Calculated properties

Q: What does DFT (r2SCAN) give for YSc₄N₅ (#12) ((001) in-plane biaxial strain of -1%)?
A: The E_strain is 3.807 meV per atom and the mean in-plane normal stress in the tension-positive convention is -4.729 GPa.

Task: estimate the GLLB-SC result for ordered Sn₀.₂₅Si₀.₇₅O₂ (#65) (with the lattice vectors of SnGe₃O₈).
Answer: calculated minimum direct band gap 3.775 eV

Task: estimate the rev-vdW-DF2 result for Bi₂CoAlO₆ (#25) (-2.4% equibiaxial strain in (001), other strain components zero) (remark: not the ground state).
Answer: average nearest-neighbor distance ⟨d_NN⟩ 1.914 angstrom, minimum first-shell distance around Bi 2.266 angstrom and longest Bi–neighbour distance in the first coordination sphere 2.317 angstrom

Q: What does DFT-PBE give for ordered Sc₀.₅In₀.₅N (#166) ((0001) in-plane biaxial strain of -2.4%)?
A: The volume is 11.8 Å³ per atom.

Task: estimate the MEAM (force field) result for CoNiAl₂ (#4).
Answer: volume 12.5 Å³ per atom

Q: What does SevenNet-l3i5 (machine-learned potential) give for LiSrGaP2 (I-4m2) (+1% uniaxial strain along [110])?
A: The E_strain is 0.345 meV per atom and the tension-positive uniaxial stress is 0.539 GPa.

Q: What does DFT-PBE give for ZnMgSeTe (#156)?
A: The calculated band-gap energy is 0.47 eV.

Task: estimate the DFT-PBEsol result for Al₂Se₃ (#167).
Answer: calculated minimum direct band gap 1.386 eV
In experiments on Al2Se3 (wurtzite, P63mc), the band gap is 3.1 eV (298 K).

Task: estimate the DFT-PBEsol result for GeO₂ (#15) ((001) in-plane biaxial strain of +0.5%).
Answer: lattice parameter a 9.229 angstrom, b lattice parameter 4.989 angstrom, lattice parameter c 9.034 angstrom, crystal density 3.656 g/cc, average nearest-neighbor distance ⟨d_NN⟩ 1.738 angstrom and minimum first-shell distance around O 1.722 angstrom
In experiments on unstrained GeO2 (α), the density is 6.239 g/cm³.

Q: What does DFT-PBE give for Cd₃Zn₃C₂Te₂ (#35)?
A: The formation enthalpy is 0.44 eV atom⁻¹.

Q: What does DFT-PBE give for B2 CoGa (Pm-3m) (+1.6% uniaxial strain along [111])?
A: The average DOS within approximately ±0.2 eV of the Fermi level is 0.632 states/eV per atom, the mean magnitude of the group velocity on the Fermi surface is 2.506 10⁵ m/s, the E_strain is 2.221 meV per atom and the tension-positive uniaxial stress is 3.832 GPa.

Q: What does MEAM (force field) give for Mn2FeNi (P4/mmm) (-1.5% uniaxial strain along [110])?
A: The E_strain is 1.146 meV per atom and the tension-positive uniaxial stress is -1.847 GPa.

Task: estimate the DFT-PBEsol result for half-Heusler MnPtSn (F-43m) (at 3 GPa).
Answer: volume 18.6 Å³ per atom
Experimentally, MnPtSn (F-43m) at ambient pressure has a volume of 20.47 Å³/atom (diffraction).

Q: What does PET-OMat-S (machine-learned potential) give for MnMoO₄ (#65) (remark: doubtful: it relaxed to a cell whose proportions differ from the given one's by over 8%)?
A: The volume is 11.1 Å³ per atom.
When MnMoO4 (C2/m) is measured, the volume is 14.23 Å³/atom (diffraction).

Task: estimate the DFT-PBE result for InGaO₃ (#8) (shear strain of +2.25% between the [010] and [100] directions).
Answer: E_strain 0.598 meV per atom and σ_shear 0.699 GPa

Q: What does DFT-PBE give for Sc₂RuBiO₆ (#146) ((0001) in-plane biaxial strain of -0.75%)?
A: The volume is 12.7 Å³ per atom.